## NbTa2HfC3 (space group R3m), neutral vacancy on the tantalum sublattice (6-fold site), 28-atom supercell, referenced to the pure elements
PET-OMAD-S (machine-learned potential) results
ΔEf: 6.47 eV

## TiV4Si3 (space group I4/mcm), (101) surface, 10.6 Å film
GGA-PBE results
average nearest-neighbor distance ⟨dNN⟩: 2.463 Å
slab thickness d between the centres of the outermost atoms: 9.034 Å
smallest interatomic separation: 2.398 Å

## MoHfV2O8 (space group Cmmm), niobium atom occupying a vanadium lattice site, 1 in every 4 substituted
GGA-PBE results
density of states within about 0.4 eV of the Fermi energy: 0.376 states/eV per atom
spin polarization P close to the Fermi level: 82.23 %
total magnetization of the cell: 8.002 μ_B
max. atomic spin moment ms: 1.589 μ_B

## CuSe2 (space group Pnnm)
GGA-PBE results
lattice parameter along the a axis: 5.061 Å
b: 6.227 Å
c: 3.814 Å
ρ_calc: 6.121 g/cm3
average nearest-neighbor distance ⟨dNN⟩: 2.442 Å
smallest interatomic separation: 2.374 Å
observed: a = 5.023, b = 6.196, c = 3.747 Å (diffraction, on the paper's own axes)

## Ga3AlO6 (space group R3)
HSEsol results
calculated largest spacing between adjacent energy levels near the Fermi level: 5.192 eV
calculated E_gap (HOMO-LUMO): 5.192 eV
observed: Al0.5Ga1.5O3 (alloy, monoclinic beta, C2/m): band gap = 5.15 eV (film, XPS energy loss onset)

## TaNbC2 (space group P-6m2), (11-20) surface, 7.3 Å film
r²SCAN results
surface formation energy: 2.48 J m⁻²

## MoTaCN (space group P3m1), (11-20) facet, 7.3-Å-thick slab
GGA-PBE results
workfunction: 3.86 eV

## Sn3Cu2Au (space group C2/m)
GGA-PBEsol results
lattice parameter along the a axis: 21.76 Å
b: 4.192 Å
c: 5.178 Å
ρ_calc: 9.563 g/cm3
average nearest-neighbor distance ⟨dNN⟩: 2.635 Å
interaxial angle β in the conventional cell: 90.16 °

## Al2InBSb4 (space group R3m), (11-20) facet, 6.3-Å-thick slab
LDA results
remark: doubtful
density of states within about 0.2 eV of the Fermi energy: 0.170 states/eV per atom

## VWHfC3 (space group P3m1), (11-20) facet, 4.7-Å-thick slab
GGA-PBE results
average nearest-neighbor distance ⟨dNN⟩: 2.083 Å
slab thickness d between the centres of the outermost atoms: 3.224 Å
smallest interatomic separation: 1.986 Å

## cubic Laves phase Al2Y, neutral oxygen at an interstitial site, yttrium-rich, 48 atoms/cell
MACE-MPA-0 (machine-learned potential) results
ΔEf: -4.22 eV

## PbF2 (space group P4_12_12), (001) facet, 12.1-Å-thick slab
LDA results
remark: doubtful: it includes the strain energy of another functional's geometry
surface formation energy: 0.44 J m⁻²

## MoSSe (space group P3m1), neutral vacancy on the selenium sublattice (site 3 of 4), supercell of 36 atoms
LDA results
calculated E_gap (HOMO-LUMO): 0.000 eV
calculated largest spacing between adjacent energy levels near the Fermi level: 0.215 eV
observed: MoSSe (P3m1): band gap = 1.96 eV (film, 1 layer, 13 K, scanning tunnelling spectroscopy)

## HgCdSTe (space group R3m)
PET-OMAD-S (machine-learned potential) results
cell volume per atom: 29.6 Å3/atom

## rhombohedral Sb (space group R-3m), (11-20) facet, 6.6-Å-thick slab
PBE+D4 results
remark: doubtful: it includes the strain energy of another functional's geometry
surface formation energy: 0.66 J m⁻²

## SnGeSi4 (space group P-1), neutral vacancy on the tin sublattice, 36-atom supercell, referenced to the pure elements
vdW-DF-cx results
remark: doubtful: it includes the strain energy of another functional's geometry
ΔEf: 3.15 eV

## SnTiPbSrO6 (space group F-43m)
GGA-PBEsol results
remark: doubtful
electron band mass: 0.77 mₑ

## moncheite (PtTe2), iodine atom occupying a tellurium lattice site, 1 in every 18 substituted
r2SCAN+D3(BJ) results
substitutional energy: 0.46 eV

## tetragonal HfO2, (100) facet, 3.6-Å-thick slab
r²SCAN results
surface formation energy: 1.12 J m⁻²

## CaSrSi (space group Pnma), (010) facet, 4.9-Å-thick slab
GGA-PBEsol results
average nearest-neighbor distance ⟨dNN⟩: 2.929 Å
slab thickness d between the centres of the outermost atoms: 3.000 Å
smallest interatomic separation: 2.878 Å

## Ta2LuYO8 (space group C2), neutral native tantalum interstitial, supercell of 24 atoms
mBJ results
calculated largest spacing between adjacent energy levels near the Fermi level: 3.089 eV
calculated E_gap (HOMO-LUMO): 0.946 eV

## Bi2AgCoY2 (space group R3m), (11-20) facet, 9.3-Å-thick slab
GGA-PBEsol results
average nearest-neighbor distance ⟨dNN⟩: 2.696 Å
slab thickness d between the centres of the outermost atoms: 7.748 Å
smallest interatomic separation: 2.534 Å

## MoTiC (space group I-4m2)
LDA results
density of states within about 0.2 eV of the Fermi energy: 0.599 states/eV per atom

## InBiGaAlSb4 (space group I-4), (100) surface, 12.8 Å film
r²SCAN results
electron affinity: 4.33 eV

## ZrHfN2 (space group Pmma)
GGA-PBEsol results
K0: 275 GPa

## SnK2Cl6 (space group P2_1/c), sodium atom occupying a potassium lattice site, 1 in every 8 substituted
SevenNet-0 (machine-learned potential) results
substitutional energy: 0.62 eV

## SnSi2Ge3 (space group P3m1), Bi substituting for Sn, 1 in 4
r²SCAN results
substitutional energy: 1.10 eV

## InMg5 (space group P-62m), (10-10) facet, 19.2-Å-thick slab
r²SCAN results
workfunction: 3.47 eV

## theta-Al2O3, (100) facet, 17.4-Å-thick slab
PBE0@PBE results
calculated bandgap energy: 6.78 eV
observed: bulk Al2O3 (θ, C2/m): band gap = 7.4 eV

## rock-salt ScC, (001) facet, 13.9-Å-thick slab
r²SCAN results
surface formation energy: 1.45 J m⁻²

## Be2BrCl3 (space group Cm)
LDA results
remark: doubtful: it includes the strain energy of another functional's geometry
formation energy from the elements: -1.53 eV per atom

## GaTeCl (space group Pnnm), sheet, 3 layers
PBE+D3(BJ) results
cleavage energy Ecl: 0.27 J m⁻²